Simulation summary

Al3HfPd4 (11-20) surface [R-3m, no. 166], 6.6 Å slab / DFT-HSE06 / work function 4.47 eV
ordered Mg0.5Cd0.25Zn0.25Se (100) surface [I-42m, no. 121], 14.8 Å slab / WC / calculated smallest direct gap 0.729 eV
ordered Sn0.125Ge0.8125Si0.0625 [Cm, no. 8], neutral interstitial Ge, supercell size: 32 atoms / DFT-r2SCAN / largest shift of a host atom 1.579 Å
K3B6O10Br [R3m], Rb substituting for K, 1 in 6 / DFT-HSE06 / substitution energy 0.16 eV
Se6SnVZr [Cm, no. 8], freestanding sheet, layer number N = 1 / rVV10 / formation energy -0.59 eV per atom
AgLa3Se7Sn [P6_3, no. 173] / WC / calculated widest gap near the Fermi level 1.203 eV / calculated gap between filled and empty levels 1.203 eV
CsScGeBr6 [P312], (11-20) surface, 3.5 Å film / DFT-PBEsol / calculated band gap 2.80 eV
MgMoO6Te [P2_12_12, no. 18], freestanding sheet, 2L / optB86b-vdW / electron affinity 5.00 eV
CuGaPt4 [C2/m, no. 12] / HISS / density of states within about 0.2 eV of the Fermi level 0.310 states/eV per atom
Mg2Pd3Pt [Cmmm, no. 65] / DFT-HSE06 / density of states within about 0.4 eV of the Fermi level 0.302 states/eV per atom
ordered In0.8Ga0.2P0.8Sb0.2 (100) surface [Imm2, no. 44], 8.4 Å slab / DFT (LDA) (remark: doubtful: it includes the strain energy of another functional's geometry) / surface energy 0.68 J/m²
HfRhSn [P-62c, no. 190], neutral missing Rh atom (10-fold site), 36-atom simulation cell, with respect to the elemental phases / DFT-r2SCAN / formation energy 2.81 eV
ClI2Li3 (100) surface [Imm2, no. 44], 8.6 Å slab / vdW-DF-cx / calculated band gap 4.41 eV
Al6Co6Li6Nb4TaV [P1, no. 1] / r²SCAN+rVV10 / formation energy -0.13 eV per atom
K3RbCl8F4 [I4/mmm] / DFT-HSE06 (remark: doubtful) / hole mass (harmonic mean over directions) 2.365 m_e
CrPt3Rh2 [Cm, no. 8] / DFT-PBEsol / magnetic moment 0.09 μB per atom
post-perovskite calcium ruthenium trioxide / DFT-r2SCAN / volume 11.1 Å³ per atom; vs lab value: CaRuO3 (Pnma): volume = 11.29 Å³/atom (diffraction)
Ni3Fe [Cm], neutral Ni vacancy (site 2 of 4), 32-atom cell / r²SCAN+rVV10 / density of states within about 0.4 eV of the Fermi level 0.849 states/eV per atom / spin polarisation near the Fermi level -66.95 % / net spin moment of the cell 40.03 μB / largest spin moment on one atom 3.113 μB
BiInSe2 (10-10) surface [R-3m, no. 166], 11.0 Å slab / DFT-PBEsol / mean distance to the nearest neighbour 2.840 Å / distance between the film's outermost nuclei 9.621 Å / shortest distance between two atoms 2.701 Å
CoNiTiZn [F-43m, no. 216], Ir-for-Co substitution, substituted fraction x = 1/8 / DFT-r2SCAN / density of states within about 0.4 eV of the Fermi level 0.412 states/eV per atom / spin polarisation near the Fermi level 50.72 %
Cu2S3SeSiZn [Cm, no. 8] / DFT-HSE06 / calculated widest gap near the Fermi level 2.303 eV / calculated gap between filled and empty levels 2.303 eV
rhombohedral holmium oxyfluoride / HSE03 / magnetic moment 1.33 μB per atom
ordered Ge0.5Si3Sn0.5C3 [Cm, no. 8], neutral antisite C on the Si sublattice (site 1 of 6), supercell size: 28 atoms / DFT-r2SCAN / mean outward shift of the defect site's first shell of neighbours -0.204 Å / largest shift of a host atom 0.232 Å
Al2Ni4ScTi [P4/mmm, no. 123], Si-for-Al substitution (14-fold site), substituted fraction x = 1/8 / r²SCAN+SOC (remark: doubtful: it includes the strain energy of another functional's geometry) / substitution energy 0.04 eV